Calculated properties

We ran DFT (r2SCAN) on a (1 0 1)-oriented surface of BaLaCuS3 (barium lanthanum copper sulfide) [Pnma] and found that its surface formation energy is 0.56 J m-2.

When Ge2Na2O5 [P21/c] is calculated with DFT (r2SCAN), the mean atomic volume is 14.1 A^3/atom.

When Mg3WN4 [Pmn21] is calculated with r²SCAN+rVV10, the mean atomic volume is 12.8 A^3/atom.

We ran band alignment in G0W0 (on r²SCAN's bands) on a Ba2CsF15La4LiN(0 0 1) slab [Cmmm] and found that its IP (G0W0, most stable surface) is 3.36 eV and its EA (G0W0) is -2.36 eV.

We ran DFT (r2SCAN) on La2SbN [P4/nmm] and found that its mass density is 6.31 g/cc, its E_compound − E_competing phases is -37 meV/atom, its cohesive energy of the solid is 5.39 eV atom⁻¹ and its electronic DOS g(E_F) is 0.04 per eV per atom.

When TaSi2 (tantalum silicide) [Cmcm] is calculated with DFT (r2SCAN), the bulk modulus K is 169 GPa. Measurements on TaSi2 (P6422) find a bulk modulus of 192.5 GPa (295 K, resonant ultrasound spectroscopy).

When GaO6ScSiSr [P21/c] is calculated with DFT (r2SCAN), the bulk modulus K is 123 GPa.

We ran r²SCAN+rVV10 on As3Ga2InTe2Zn2 [C2] and found that its ΔH_f is -0.42 eV atom⁻¹.

When Ba6Ti3O10(O2)2 [C2/c] is calculated with r²SCAN+rVV10, the ΔH_f is -3.08 eV atom⁻¹.

We ran DFT (r2SCAN) on an intermetallic SrCoGa6(1 1 3) slab [P4/mmm] (no spin) and found that its surface formation energy is 1.02 J m-2.

We ran r²SCAN+rVV10 on In31MoS8Se40 [P1] and found that its mass density is 5.86 g/cc, its E_compound − E_competing phases is 81 meV/atom, its cohesive energy of the solid is 3.38 eV atom⁻¹ and its electronic DOS g(E_F) is 0.00 per eV per atom.

When orthorhombic CaVO3 [Pnma] is calculated with hybrid DFT (HSE06), the calculated band gap is 2.09 eV.

We ran DFT (r2SCAN) on the (20-1) surface of NiCu16ZnGe6 [Pm] (no spin) (remark: perhaps lowered by a distortion) and found that its surface formation energy is 1.14 J m-2.

We ran r²SCAN+rVV10 on a (10-10)-oriented surface of La2Pd12P7 (lanthanum palladium phosphide) [P-6] and found that its surface formation energy is 1.23 J m-2.

We ran DFT (r2SCAN) on FLi3S [Pm-3m] and found that its mass density is 2.10 g/cc, its E_compound − E_competing phases is 81 meV/atom and its cohesive energy of the solid is 3.81 eV atom⁻¹.

We ran r²SCAN+rVV10 on an intermetallic Fe3Pt(3 1 0) slab [Pm-3n] and found that its work function φ is 4.37 eV.